First-principles data

Zirconium on the niobium site (Zr_Nb) (3-fold site) in WNb2HfC3 [R3m] (1 in 14) was studied in DFT (PBEsol), where its substitution energy equals 0.03 eV.
A 2D sheet of TiP2O6F2 [P-3] (2 layers) was studied in LDA+U, where its electron affinity equals 4.89 eV.
Bismuth on the sulfur site (Bi_S) (next to 3 Ti) in a sheet of Sn2Ti2ZrS10 (1 in 30) was studied in DFT (PBEsol) (remark: doubtful), where its work function equals 5.39 eV.
Within r2SCAN meta-GGA, Hg substituting for Zn (site 2 of 2) in Zn3Ta2O8 [C2/c] (1 in 6) is found to have a calculated widest gap near the Fermi level of 3.387 eV and a calculated gap between filled and empty levels of 3.387 eV. When undoped Zn3Ta2O8 (C2/c) is measured, the band gap is 4.5 eV (powder, UV-Vis diffuse reflectance).
AlAuS2 [Ibam] was studied in rev-vdW-DF2, where its mean electron effective mass equals 0.37 m_e.
Within DFT (PBEsol), neutral scandium on the indium site (Sc_In) (site 1 of 2) in In2ScNaCl6 [R3] (30-atom cell, from the pure elements) is found to have a formation energy of -0.61 eV.
Neutral silver on the scandium site (Ag_Sc) in ZnAg3Sc2Mg2 [P-4m2] (32-atom cell, from the pure elements) was studied in r²SCAN+SOC (remark: doubtful: it includes the strain energy of another functional's geometry), where its formation energy equals 1.28 eV.
A neutral lead monovacancy (V_Pb) in PbSr2Ge2 [Cmmm] (30-atom cell) was studied in r2SCAN meta-GGA, where its largest shift of a host atom equals 0.116 Å.
The (001) face of cadmium telluride (CdTe) [Pnma] (7.7 Å film) was studied in r2SCAN meta-GGA (remark: doubtful: the cells may differ in a second way, such as a distortion that only some of them made, so their differences needn't come from the stated change), where its surface energy equals 0.11 J/m2.
PtPu [Cmcm] was studied in r2SCAN meta-GGA, where its calculated band gap equals 0.00 eV.
Cu2Ni12PtAl [I4/mmm] was studied in r2SCAN meta-GGA, where its density of states within about 0.4 eV of the Fermi level equals 0.944 states/eV per atom, its spin polarisation near the Fermi level equals -59.94 %, its largest spin moment on one atom equals 0.683 μB and its energy of mixing from PtNi6Cu and AlNi6Cu in the P4/mmm structure equals -0.214 meV/atom.
The (001) face of FeCr4 [C2/m] (9.5 Å film) was studied in MEAM (force field), where its surface energy equals 2.39 J/m2.
A 2D sheet of TaSeTe [P3m1] (1 layer) was studied in rVV10, where its formation energy equals -0.35 eV/atom.
The (010) face of Al3In2P4Sb [Cm] (8.2 Å film) was studied in HISS, where its electron affinity equals 3.95 eV.
Nb4Pd7Pt5 [Cm] was studied in r²SCAN+rVV10, where its calculated band gap equals 0.00 eV.
Sulfur on the oxygen site (S_O) (2-fold site) in In6TeO12 [R-3] (4.17% S) was studied in mBJ, where its median energy of the optical transitions equals 10.04 eV.